PdPtTe3 [P2_1/m] by r2SCAN+rVV10 -> shear modulus G 29 GPa, Young's modulus of elasticity 76 GPa
K4Mo2O6S2·3H2O [C2/c] by r²SCAN -> shear modulus G 9 GPa, Young's modulus of elasticity 24 GPa
Ac2MgSiN4 [P3121] by r²SCAN -> shear modulus G 75 GPa, Young's modulus of elasticity 188 GPa
SeTaTe [P-3m1] by PBEsol -> shear modulus G 21 GPa, Young's modulus of elasticity 51 GPa
CaGe3Ir [I4mm] by r²SCAN -> shear modulus G 38 GPa, Young's modulus of elasticity 101 GPa
Al2CoGa [Cmcm] by r²SCAN -> shear modulus G 71 GPa, Young's modulus of elasticity 177 GPa
Na3O4Sb [P2/c] by r2SCAN+rVV10 -> shear modulus G 54 GPa, Young's modulus of elasticity 133 GPa
GeMnO4 [Pnma] by r2SCAN+rVV10 -> shear modulus G 103 GPa, Young's modulus of elasticity 267 GPa
Heusler GeLiNi2, non-spin-polarized by r²SCAN -> shear modulus G 44.5 GPa, Young's modulus of elasticity 121 GPa
B32LiP32 [P-43m] by r2SCAN+rVV10 -> shear modulus G 147 GPa, Young's modulus of elasticity 342 GPa
Ge2Pd2Sr [I4/mmm] by r²SCAN -> shear modulus G 35 GPa, Young's modulus of elasticity 92 GPa
InO9V3 [C2/c] by r²SCAN -> shear modulus G 21 GPa, Young's modulus of elasticity 52 GPa
As2Te3 [P-3c1] by r2SCAN+rVV10 -> shear modulus G 12 GPa, Young's modulus of elasticity 31 GPa
Co3Ru3W2 [P-6m2] by r²SCAN -> shear modulus G 140 GPa, Young's modulus of elasticity 357 GPa
Sr7Si21N32 [Cm] by r²SCAN -> shear modulus G 103 GPa, Young's modulus of elasticity 256 GPa
Ge2SiY3 [Cmcm] by r²SCAN -> shear modulus G 63 GPa, Young's modulus of elasticity 153 GPa
BaCaCsH3S [I4mm] by r²SCAN -> shear modulus G 12 GPa, Young's modulus of elasticity 30 GPa
NiPt2Sn6 [I4/mmm] by r²SCAN -> shear modulus G 31 GPa, Young's modulus of elasticity 84 GPa
Ti3Pd5In [P4/mmm] by r²SCAN -> shear modulus G 29 GPa, Young's modulus of elasticity 83 GPa
AsP3Si2Ta [Pnma] by r²SCAN -> shear modulus G 26 GPa, Young's modulus of elasticity 65 GPa
Au4IrPd11Sb4Sn12 [Cm] by r²SCAN -> shear modulus G 29 GPa, Young's modulus of elasticity 81 GPa
Mg2O4Pd [P4_122] by r2SCAN+rVV10 -> shear modulus G 65 GPa, Young's modulus of elasticity 171 GPa
HfTi4N5 [I4/m] by r²SCAN -> shear modulus G 180 GPa, Young's modulus of elasticity 447 GPa [experimental value: Ti0.8Hf0.2N (alloy, Fm-3m): Young's modulus 447 GPa (film, Berkovich nanoindentation)]
Ge4Na22S9 [P1] by r²SCAN -> shear modulus G 11 GPa, Young's modulus of elasticity 28 GPa